According to r²SCAN+rVV10, SnS [P212121] (at 300 K) has a lattice thermal conductivity (a) of 1.7 W/(m K), a lattice thermal conductivity (b) of 1.2 W/(m K) and a lattice thermal conductivity (c) of 1.2 W/(m K). As measured, SnS (Pnma) has a thermal conductivity of 1.918 W/(m K) (polycrystal, 99% dense, 323 K, total conductivity from thermal diffusivity) and a thermal conductivity of 1.23 W/(m K) (polycrystal, 295 K, less the electrons' part, laser flash).

At the HSE06+SOC level, holes in BaCa2(AsO4)2 [R-3] (remark: The holes are so heavy that they may hop rather than move in bands, which the calculation assumes) shows a Seebeck coefficient at 300 K (doping 1e+18 per cm³) of 798 μV/K, a Seebeck coefficient at 300 K (doping 1e+19 per cm³) of 600 μV/K, a Seebeck coefficient at 300 K (doping 1e+20 per cm³) of 403 μV/K and a Seebeck coefficient at 300 K (doping 1e+21 per cm³) of 211 μV/K.

At the r²SCAN+U level, NiCoFeO4 [Imma] (at 300 K) shows a lattice thermal conductivity (a) of 42 W/(m K), a lattice thermal conductivity (b) of 38 W/(m K) and a lattice thermal conductivity (c) of 38 W/(m K).

At the r²SCAN+rVV10 level, Ag3TaTe2Se2 [Cmm2] (at 300 K) shows a lattice thermal conductivity of 1.7 W/(m K), an isotopically pure lattice thermal conductivity of 1.7 W/(m K), a lattice thermal conductivity in 100 nm grains of 1.0 W/(m K), a lattice thermal diffusivity of 1.3 mm²/s, an isochoric heat capacity of 1.31 MJ/(m³ K) and a heat capacity weighted anharmonic linewidth percent of frequency of 2.9.

According to DFT (r2SCAN), filled skutterudite CeRu4P12 has a formation energy of -0.77 eV per atom.

According to r²SCAN+rVV10, alpha-uranyl dihydroxide has a rms displacement along one axis at 0 K (U) of 0.028 Å, a rms displacement along one axis at 0 K (O) of 0.062 Å and a rms displacement along one axis at 0 K (H) of 0.130 Å.

According to DFT (r2SCAN), tetragonal barium dioxide has a Frohlich mass (hole) of 3.3 m_e and a Frohlich mass (electron) of 0.62 m_e.

At the r²SCAN and r²SCAN+rVV10 level, dehydroxylated pyrophyllite (Al2Si4O11) shows a static dielectric constant of 4.8.

According to r²SCAN+SOC, holes in Y2Se2S [Cmcm] (remark: The undoped crystal's own electrons and holes change the coefficient by 10 μV/K or more up to 10¹⁸ per cm³ at 900 K, and the second set's often at heavier doping and lower temperature too. Those values hang on the gap, and on giving electrons and holes the same relaxation time. r2SCAN usually makes a gap too narrow. HSE06 gives these bands a gap of 1.27 eV) has a Seebeck coefficient at 600 K (doping 1e+18 per cm³) of 532 μV/K, a Seebeck coefficient at 600 K (doping 1e+19 per cm³) of 336 μV/K, a Seebeck coefficient at 600 K (doping 1e+20 per cm³) of 158 μV/K and a Seebeck coefficient at 600 K (doping 1e+21 per cm³) of 57 μV/K.

At the hybrid DFT (HSE06) level, BaTe3O8 [C2/c] shows an electronic permittivity of 3.76, a refractive index of 1.94, a birefringence of 0.224, a reflectance below the gap of 0.102 and an electronic polarisability of 21.8 Å³ per formula unit.

At the DFT (r2SCAN) level, AlIrF6 [R-3] shows a mean on site force constant (Al) of 365 N/m, a mean on site force constant (Ir) of 627 N/m and a mean on site force constant (F) of 185 N/m.

At the DFT (r2SCAN) level, BaTaF7 [P21/m] shows an isochoric specific heat at 298 K of 0.415 J/(g K).

According to r²SCAN+SOC, electrons in half-Heusler TiRhSb (remark: The undoped crystal's own electrons and holes change the coefficient by 10 μV/K or more up to 10¹⁹ per cm³ at 900 K, and the second set's often at heavier doping and lower temperature too. Those values hang on the gap, and on giving electrons and holes the same relaxation time) has a Seebeck coefficient at 300 K (doping 1e+18 per cm³) of -548 μV/K, a Seebeck coefficient at 300 K (doping 1e+19 per cm³) of -351 μV/K, a Seebeck coefficient at 300 K (doping 1e+20 per cm³) of -168 μV/K and a Seebeck coefficient at 300 K (doping 1e+21 per cm³) of -56 μV/K.

At the r²SCAN+U level, ordered Ba0.5Sr0.5Fe2O4 [P-31m] (at 300 K) shows a frequency below which heat is carried in 100 nm grains (50%) of 90 cm-1 and a frequency below which heat is carried in 100 nm grains (90%) of 278 cm-1.

At the HSE06+SOC level, electrons in ordered Mg0.125Zn0.875O [Cm] shows a highest power factor over relaxation time (300 K) of 2.1 ×10¹⁰ W/(m K² s), a highest power factor over relaxation time (600 K) of 5.9 ×10¹⁰ W/(m K² s) and a highest power factor over relaxation time (900 K) of 11 ×10¹⁰ W/(m K² s).

At the r²SCAN+rVV10 level, GaS2 [P-1] (at 600 K) shows a median speed (heat carriers along the worst direction) of 1.0 km/s and a median lifetime (heat carriers along the worst direction) of 10 ps.